C20H14O10Zn (P-1): calculated and measured properties

Volume. Calculations give 9.17 Å³/atom with r²SCAN+rVV10. Experiment gives 9.52 Å³/atom (293 K, diffraction).